Calculated properties

Within PBE, Co$_{3}$Pt$_{2}$Cu$_{3}$ in P$\bar{4}$m2, tetragonal is found to have a unit-cell edge length a of 3.704 angstrom and a unit-cell edge length c of 7.370 angstrom. Within HSEsol, wurtz-stannite Li$_{2}$CdGeS$_{4}$ is found to have a calculated bandgap energy of 3.43 eV. When it is measured, the band gap is 3.05 eV (powder, diffuse reflectance). The (11-20) surface of V2CSi in R-3m (4.3 Å film) was studied in PBEsol, where its calculated bandgap energy equals 0.00 eV. BaSbCl in Cc, monoclinic was studied in PBE, where its min. internuclear distance equals 2.795 angstrom. MnFeNi$_{2}$ in I$\bar{4}$m2, tetragonal was studied in LDA, where its magnetic moment equals 1.79 μB per atom. Within PET-OMAD-S (machine-learned potential), WMoN$_{2}$ in P$\bar{3}$m1, trigonal is found to have an elastic constant C$_{44}$ of 296.5 GPa. In3AlGa2P2As4 in C222 was studied in PBE, where its mixing energy relative to In$_{3}$Ga$_{3}$P$_{2}$As$_{4}$ and In$_{3}$Al$_{3}$P$_{2}$As$_{4}$ in the P2 structure equals 4.537 meV/atom. Within LDA, a (110)-oriented KNaH$_{2}$ surface in P4/mmm, tetragonal (12.8 Å film) is found to have a specific surface energy of 0.16 J/m².